Calculated properties

Mo$_3$SnSe$_8$ in P$\bar{6}$m2; DFT-LDA (remark: doubtful: it includes the strain energy of another functional's geometry); formation energy -0.5 eV per atom
TiSiO$_4$ in P$\bar{3}$m1; GGA-PBE; calculated smallest direct gap 3.234 eV
Sn4GeS3Te2 in R3m, +1% biaxial strain in the (0001) plane; PET-OMAD-S (machine-learned potential); energy relative to the unstrained cell 0.808 meV/atom; mean in-plane stress, positive in tension 0.507 GPa
NiC$_3$P$_4$ in I$\bar{4}$2m; MACE-MPA-0 (machine-learned potential); elastic constant C44 23.87 GPa
MnCo$_4$Ni$_3$ in P$\bar{4}$m2; PET-OMat-S (machine-learned potential); formation energy 0.0 eV per atom
Fe$_5$Ni$_3$ in C222; EAM (force field) (remark: doubtful: it relaxed to a cell whose proportions differ from the given one's by over 8%; without LO-TO splitting); highest zone-center phonon frequency 460 cm⁻¹
Sc$_5$GaN$_6$ in P2/m; RPBE; formation energy -1.4 eV per atom
Sb$_2$Se$_2$Te, atomically thin sheet; GGA-PBE (remark: doubtful); ionization potential 5.0 eV
Ti$_2$ZrMoC$_4$ in C2/m, biaxially strained by -0.5% in the (001) plane; DFT-LDA; density of states within about 0.2 eV of the Fermi level 0.329 states/eV per atom; energy relative to the unstrained cell 1.057 meV/atom; mean in-plane stress, positive in tension -3.296 GPa
ordered PtSe$_{1.5}$Te$_{0.5}$, atomically thin sheet; PBE+D3(BJ); lattice constant a 3.816 Å; mean distance to the nearest neighbour 2.563 Å; height between the outermost atoms 7.673 Å
La5LuO9 in Cm; r²SCAN; density 7.053 g/cm³; mean distance to the nearest neighbour 2.332 Å; lattice constant a 13.74 Å; lattice constant b 3.935 Å; lattice constant c 9.105 Å; β of the conventional cell 104.2 °
SnSSe, atomically thin sheet, +1.5% in-plane uniaxial strain perpendicular to the shortest lattice vector, other dimensions fixed; HSE06@PBE; calculated band gap 1.6 eV
HfTiGeSi$_3$ in C2, ε_[100] = -0.5%, uniaxial; PET-OMAD-S (machine-learned potential); volume 15 Å³ per atom
ordered Pd$_2$Ge$_{0.5}$Si$_{0.5}$ in P$\bar{6}$m2; vdW-DF-C09 (remark: doubtful: it includes the strain energy of another functional's geometry); formation energy -0.5 eV per atom
Ta$_3$GeS$_4$O in P$\bar{6}$m2; SCAN; density of states within about 0.2 eV of the Fermi level 0.322 states/eV per atom
Sr$_2$CaWO$_6$ in Fm$\bar{3}$m, under 8 GPa; PET-MAD-S 1.6+D3(BJ) (machine-learned potential); volume 13 Å³ per atom [experimental value: Sr2CaWO6 (P21/c) at ambient pressure: volume = 13.84 Å³/atom (293 K, diffraction)]
InAlPBi in P3m1; GGA-PBE; formation energy 0.0 eV per atom
KCsClI in P4/mmm; GGA-PBE; mean electron effective mass 0.41 electron masses
CrB-type ZrNi; GGA-PBEsol; volume 16 Å³ per atom [experimental value: volume = 16.65 Å³/atom (diffraction)]
Mg2ZnO3 in P3m1; HSE06@PBE; calculated smallest direct gap 3.839 eV
ZrS2, sheet; DFT-LDA; ionization potential 6.5 eV
ordered Cd$_{0.5}$Zn$_{0.5}$Cl$_2$, atomically thin sheet; DFT-LDA; ionization potential 8.1 eV
Y$_2$CdSe$_4$ in P3m1; GGA-PBEsol; volume 33 Å³ per atom
Cr$_2$BiBr$_2$I in Pmm2; DFT-LDA (remark: doubtful: it includes the strain energy of another functional's geometry); formation energy -0.3 eV per atom
MnBi2Te4, sheet, +0.8% biaxial strain in its plane; GGA-PBEsol; net magnetic moment 0.7 μB per atom
Ge$_2$BiSbTe$_5$ in Cm, biaxially strained by +1% in the (010) plane; GGA-PBE; volume 34 Å³ per atom
SrLa2Co2O7 in Cm; r²SCAN; net magnetic moment 0.4 μB per atom
NiAgPt$_2$ in R$\bar{3}$m; GGA-PBEsol; density 16.14 g/cm³; mean distance to the nearest neighbour 2.618 Å; lattice constant a 2.731 Å; lattice constant c 26.61 Å; mean distance from the Pt site to its 12 nearest neighbours 2.727 Å
high-temperature clinoenstatite (MgSiO$_3$) in C2/c, biaxially strained by +0.75% in the (001) plane; GGA-PBE; volume 11 Å³ per atom [experimental value: unstrained MgSiO3 (Pbca): volume = 10.41 Å³/atom (diffraction)]
MgSnN$_2$ in P3m1, biaxially strained by -3% in the (0001) plane; r2SCAN+D3(BJ); lowest optical phonon at the zone centre (negative if imaginary) 118.3 cm⁻¹
Sr3ZnO4 in Pm-3m; GGA-PBEsol; shear modulus (Hill average) 60.27 GPa; Young's modulus (Hill average) 150.9 GPa; elastic constant C11 197.1 GPa; elastic constant C12 53.45 GPa; elastic constant C44 53.61 GPa; Poisson's ratio (Hill average) 0.252
Ir, under 20 GPa; GGA-PBEsol; volume 13 Å³ per atom [experimental value: Ir (Fm-3m) at ambient pressure: volume = 14.15 Å³/atom (diffraction)]